We ran DFT-LDA on TiNi2Al (Fm-3m, No. 225) and found that its bulk modulus is 196 GPa.

When rock-salt RbF (Fm-3m) is calculated with DFT (PBEsol), the Poisson's ratio (Hill average) is 0.286, the longitudinal speed of sound in a polycrystal is 3.503 km/s, the transverse speed of sound in a polycrystal is 1.917 km/s and the elastic Debye temperature is 226.9 K. In experiments on it, the Poisson's ratio is 0.276 (298.15 K), the longitudinal speed of sound is 3.416 km/s (rock salt, 295 K, Hill average of single-crystal constants, ultrasonic pulse), the transverse speed of sound is 1.828 km/s (rock salt, 295 K, Hill average of single-crystal constants, ultrasonic pulse) and the Debye temperature is 221 K (rocksalt, calorimetric, low-temperature limit).